Crystal; Space group; Functional; Bulk modulus B [GPa]; observed
orthorhombic Hf3N4; Pnma, orthorhombic; r2SCAN+rVV10; 224; Hf3N4 (I-43d): bulk modulus = 227 GPa (powder, compression measurements)
cubic ScZr3N4; Pm-3m, cubic; DFT (PBEsol); 258; -
orthorhombic Nb3P2; Pnma, orthorhombic; r2SCAN+rVV10; 208; -
tetragonal NbO(AsO4); P4/n, tetragonal; r2SCAN+rVV10; 67; -
Li4Mg3Bi; Im-3m; r2SCAN+rVV10; 30; -
rhombohedral MgTiN2; R-3m, rhombohedral; r2SCAN+rVV10; 221; -
tetragonal ZnSiAs2; P-4m2, tetragonal; r2SCAN+rVV10; 80; -
trigonal Fe5Sn; P-3m1, trigonal; r2SCAN meta-GGA; 148; -
orthorhombic TaNb2Au; Cmmm, orthorhombic; DFT-LDA; 208; -
Y2Rh3Sn5; Cmc21; r2SCAN meta-GGA; 110; -
monoclinic Cu2HgGeTe3Se; Cm, monoclinic; r2SCAN+rVV10; 57; -
tetragonal In2AlSb3; I-4m2, tetragonal; r2SCAN+rVV10; 50; -